Simulation summary

In experiments on unstrained Bi2O2Se (I4/mmm), the hole mass is 0.3 m_e (single crystal, transverse, ARPES). Within r2SCAN meta-GGA, Bi₂O₂Se (I4/mmm) (-2.4% [100] uniaxial strain, lateral dimensions fixed) is found to have a harmonic average of the effective mass of holes over crystal directions of 0.499 m_e, a total energy per atom referenced to zero strain of 6.230 meV/atom and a uniaxial stress (tension positive) of -4.249 GPa.

Experiment gives unstrained Bi2Se3 (R-3m) a hole mass of 0.125 m_e. Within r2SCAN meta-GGA, orthorhombic Bi2Se3 (Pnma) (-0.75% uniaxial strain along [010]) is found to have a harmonic average of the effective mass of holes over crystal directions of 0.571 m_e, a total energy per atom referenced to zero strain of 0.322 meV/atom and a uniaxial stress (tension positive) of -0.471 GPa.